Task: estimate the MS0 result for ordered Ta<sub>0.5</sub>Nb<sub>0.5</sub>C (space group P-6m2, No. 187).
Answer: atomic volume 11.1 Å^3/atom

Q: What does r²SCAN+D3(BJ) give for C<sub>20</sub>H<sub>10</sub>N<sub>4</sub>S<sub>2</sub> (space group P-1, No. 2)?
A: The atomic volume is 11.0 Å^3/atom.

Task: estimate the PET-OMat-S (machine-learned potential) result for Pt4Zr4CN (space group C2/m).
Answer: atomic volume 18.3 Å^3/atom

Q: What does PET-OMat-S (machine-learned potential) give for CoIrF6 (space group No. 143)?
A: The atomic volume is 13.1 Å^3/atom.

Task: estimate the PET-MAD-S 1.6 (machine-learned potential) result for InGa<sub>4</sub>N<sub>2</sub>As<sub>3</sub> (space group R3m, No. 160) (+2.4% uniaxial strain parallel to [11-20]).
Answer: atomic volume 19.1 Å^3/atom

Task: estimate the DFT (PBEsol) result for Mg3MoN4 (space group C2/m).
Answer: atomic volume 12.1 Å^3/atom

Task: estimate the r²SCAN+rVV10 result for Ba<sub>2</sub>CuO<sub>2</sub>Cl<sub>2</sub> (space group I4/mmm, No. 139).
Answer: atomic volume 19.6 Å^3/atom

Task: estimate the DFT (PBEsol) result for Ta<sub>2</sub>Nb<sub>2</sub>GeP<sub>7</sub> (space group P1, No. 1).
Answer: atomic volume 15.9 Å^3/atom

Task: estimate the r2SCAN meta-GGA result for CuZnInSe3 (space group Cm).
Answer: atomic volume 23.9 Å^3/atom

Task: estimate the rev-vdW-DF2 result for BaBiF6 (space group C2/m) (remark: doubtful: it relaxed to a cell whose proportions differ from the given one's by over 8%).
Answer: atomic volume 16.4 Å^3/atom

Q: What does SevenNet-l3i5 (machine-learned potential) give for TiSiO<sub>4</sub> (titanium orthosilicate) (space group Cmmm, No. 65)?
A: The atomic volume is 9.3 Å^3/atom.

Task: estimate the PET-MAD-S 1.6 (machine-learned potential) result for ordered Rb<sub>0.5</sub>K<sub>0.5</sub>PbBi (space group P3m1, No. 156).
Answer: atomic volume 41.3 Å^3/atom

Task: estimate the HISS result for BaIn<sub>2</sub> (space group Imma, No. 74).
Answer: atomic volume 32.2 Å^3/atom

Q: What does PET-OMat-S (machine-learned potential) give for WMo<sub>10</sub> (space group C2/m, No. 12)?
A: The atomic volume is 15.8 Å^3/atom.

Q: What does EAM (force field) give for Au<sub>3</sub>Cu (space group P6<sub>3</sub>/mmc, No. 194)?
A: The atomic volume is 15.3 Å^3/atom.
Experiment gives Au3Cu (Pm-3m) a volume of 17.07 Å³/atom (diffraction).

Task: estimate the MACE-MPA-0 (machine-learned potential) result for Ti<sub>6</sub>Fe<sub>5</sub>Al (space group Immm, No. 71) (at a pressure of 4 GPa).
Answer: atomic volume 13.1 Å^3/atom

Q: What does r2SCAN meta-GGA give for Ca<sub>5</sub>PdCd<sub>4</sub> (space group P4/mmm, No. 123)?
A: The atomic volume is 26.4 Å^3/atom.

Task: estimate the DFT (PBEsol) result for ordered Ga<sub>0.8</sub>Al<sub>0.2</sub>P (space group I-4m2, No. 119).
Answer: atomic volume 20.2 Å^3/atom

Q: What does DFT (PBEsol) give for TaNiPt (space group C2/m, No. 12)?
A: The atomic volume is 14.5 Å^3/atom.

Q: What does DFT (PBEsol) give for Ni<sub>3</sub>PO<sub>7</sub> (space group R3m, No. 160) (remark: not the ground state; doubtful)?
A: The atomic volume is 10.5 Å^3/atom.

Q: What does HSE06 hybrid DFT give for BaSc<sub>2</sub>Al<sub>2</sub>O<sub>7</sub> (space group P6<sub>3</sub>/m, No. 176) (at a pressure of 4.5 GPa)?
A: The atomic volume is 13.0 Å^3/atom.

Q: What does PET-OMat-S (machine-learned potential) give for Zn<sub>2</sub>HgTe<sub>3</sub> (space group P1, No. 1)?
A: The atomic volume is 28.6 Å^3/atom.

Q: What does PET-OMat-S (machine-learned potential) give for Bi2AsSeCl (space group I-4m2) (at 1 GPa)?
A: The atomic volume is 27.9 Å^3/atom.

Task: estimate the MACE-MPA-0 (machine-learned potential) result for PtCu6In (space group P-6m2) (at 7.5 GPa).
Answer: atomic volume 12.9 Å^3/atom